Compound; Space group; System; Method; Remark; Result; lab value
Mg4PtCuGe2; No. 187; -; PBEsol; -; volume per atom 17 Å³ per atom; -
α-CdSO4; -; P = 8 GPa; PET-OMAD-S (machine-learned potential); -; bulk modulus 113 GPa; -
ScNbO4; No. 12; -; HSE06; -; calculated VBM–CBM gap 4.8 eV; ScNbO4 (monoclinic wolframite-type, P2/c): band gap = 4.8 eV (powder, UV-vis diffuse reflectance)
VMo; No. 74; -; PBEsol; -; volume per atom 14 Å³ per atom; -
Zn4NiAu; No. 123; -; MACE-MPA-0 (machine-learned potential); -; "C11 100.7 GPa; C12 108.9 GPa; C13 98.63 GPa; C33 140.3 GPa; C44 61.53 GPa"; -
Hf2AuCu; No. 123; -; optB88-vdW; doubtful: it includes the strain energy of another functional's geometry; formation energy per atom -0.3 eV/atom; -
LiInTe2; No. 156; -; PBEsol; -; formation energy per atom -0.5 eV/atom; -
BaSr2CaO4; No. 65; under biaxial strain of -0.8% in the (001) plane; PBEsol; -; "min. optical phonon freq. at Γ (imag. as negative) 83.04 1/cm; ⟨ε_∞⟩ 4.051; orientationally averaged refractive index in the long-wavelength limit 2.013"; -
Cd2Hg2SSe3; No. 6; -; r2SCAN; -; formation energy per atom -0.5 eV/atom; -
Y2VCu3; No. 166; -; r2SCAN; -; "electronic density of states near the Fermi level (within about 0.2 eV) 0.704 states/eV per atom; spin polarization P close to the Fermi level -19.09 %; largest local magnetic moment (spin contribution) 2.673 μ_B"; -
InAl4AsSb4; No. 160; +1.5% strain applied along the [11-20] axis; rSCAN; -; calculated VBM–CBM gap 0.2 eV; -
AuInTe4; No. 12; under biaxial strain of -1.5% in the (001) plane; r2SCAN; -; min. optical phonon freq. at Γ (imag. as negative) 32.01 1/cm; -